Computed values

compound	symmetry	functional	volume [Å³/atom]	experiment
rock-salt PbSe	Fm-3m	rSCAN	29.2	volume = 28.71 Å³/atom (diffraction)
MgCd2SeTe2	P3m1	PET-OMAD-S (machine-learned potential)	31.6	-
GaLiO2	Pna21	MACE-MPA-0 (machine-learned potential)	11.3	volume = 10.75 Å³/atom (diffraction)
GaMn2B	Pmn21	SevenNet-l3i5 (machine-learned potential)	11.0	-
CoReP	Pnma	SevenNet-l3i5 (machine-learned potential)	12.0	-
Al3Hf2	Fdd2	DFT-PBEsol	17.8	-
Ag3Au5Zn8	Pm-3m	DFT-PBE	16.1	-
GaSe	P63/mmc	PW91	21.4	GaSe (P-6m2): volume = 24.14 Å³/atom (diffraction)